Formula  Space group  System  experimental value  Method  Remark  Result
Ba₂SbNbO₆  Amm2  -  -  MACE-MPA-0 (machine-learned potential)  -  formation energy -2.5 eV per atom
tetragonal germanium(IV) sulfide  I-42d  -0.5% biaxial strain in the (110) plane  unstrained GeS2 (phase not stated): band gap 3.4 eV  PBE0@PBE  -  calculated band gap 4.1 eV
Bi (bismuth)  P4/nmm  -  Bi (R-3m): density 9747 kg/m³ (293 K)  DFT-PBEsol  -  lattice constant a 4.547 Å; lattice constant c 3.229 Å; density 10.40 g/cm³; mean distance to the nearest neighbour 3.227 Å
WS2  Fd-3m  on the lattice of SnS2  -  DFT-PBEsol  doubtful  density of states within about 0.4 eV of the Fermi level 1.113 states/eV per atom
BaFeSn₂O₆  P4/mmm  -  -  DFT-PBEsol  -  volume 13 Å³ per atom
ordered Ge₀.₇₅Si₀.₂₅  P-4m2  +2% uniaxial strain along [001]  -  GFN1-xTB (tight binding)  without LO-TO splitting  highest zone-center phonon frequency 314 cm⁻¹
Ta₃V₂N₅  Amm2  -  -  MACE-MPA-0 (machine-learned potential)  without LO-TO splitting  highest zone-center phonon frequency 501 cm⁻¹
wurtzite CdTe  P63mc  -  -  DFT-PBEsol  -  lowest optical phonon at the zone centre (negative if imaginary) 27.16 cm⁻¹
Al3P2As  P3m1  -  -  GFN1-xTB (tight binding)  -  lowest optical phonon at the zone centre (negative if imaginary) 60.49 cm⁻¹
ordered CdSe₀.₃₇₅Te₀.₆₂₅  Pm  -  -  DFT-PBE  -  calculated smallest direct gap 0.231 eV
Ba₃Sr₂V₄O₁₅  P-3m1  -  -  PBE+U  -  volume 13 Å³ per atom
MgMn₂NiB₂  P6₄22  -  -  DFT-PBE  -  volume 11 Å³ per atom
Ni₄TiSiO₈  F-43m  -  -  DFT-PBEsol  -  bulk modulus 208 GPa
hexagonal delafossite ScCuO₂  -  -1.2% biaxial strain in the (10-10) plane  unstrained ScCuO2 (P63/mmc): a = 3.223, c = 11.413 Å  DFT-PBEsol  -  lattice constant c 11.15 Å; density 4.720 g/cm³; mean distance to the nearest neighbour 1.869 Å; shortest distance from O to its first shell of neighbours 1.796 Å; longest distance from O to its first shell of neighbours 1.796 Å; strain normal to the (10-10) plane 1.016 %
ZnNi2O4  Imma  -2.25% uniaxial strain along [100]  -  MACE-MPA-0 (machine-learned potential)  -  volume 10 Å³ per atom
Ti₃Mo₃Co₇  R3m  +0.75% biaxial strain in the (11-20) plane  -  PET-OMAD-S (machine-learned potential)  -  volume 12 Å³ per atom
CsAu₃PCl  P3m1  -  -  DFT-PBE  -  formation energy -0.4 eV per atom
Cu2ZnSnO4  P-3m1  -  -  SevenNet-l3i5 (machine-learned potential)  -  formation energy -0.9 eV per atom
Fe₅Mo₃  Im-3m  +1.2% biaxial strain in the (111) plane  -  DFT-PBE  -  net magnetic moment 1.2 μB per atom
LiGaAsCl  I212121  -2% biaxial strain in the (010) plane  -  DFT-PBE  -  lowest optical phonon at the zone centre (negative if imaginary) 72.66 cm⁻¹
orthorhombic tridymite (silicon dioxide)  C222₁  -  volume 15.08 Å³/atom (diffraction)  DFT-PBE  -  volume 16 Å³ per atom
YRu2Si2  I4/mmm  at 4 GPa  -  DFT-PBEsol  without LO-TO splitting  highest zone-center phonon frequency 420 cm⁻¹
CsCl-type CoFe  -  -  -  EAM (force field)  without LO-TO splitting  highest zone-center phonon frequency 289 cm⁻¹
RuAl (ruthenium aluminide)  P2₁3  -  RuAl (Pm-3m): shear modulus 106 GPa (polycrystal, experimental column of Table 8), Young's modulus 271 GPa (polycrystal, experimental column of Table 8)  MACE-MPA-0 (machine-learned potential)  -  shear modulus (Hill average) 46.13 GPa; Young's modulus (Hill average) 127.4 GPa; elastic constant C11 234.1 GPa; elastic constant C12 150.6 GPa; elastic constant C44 49.30 GPa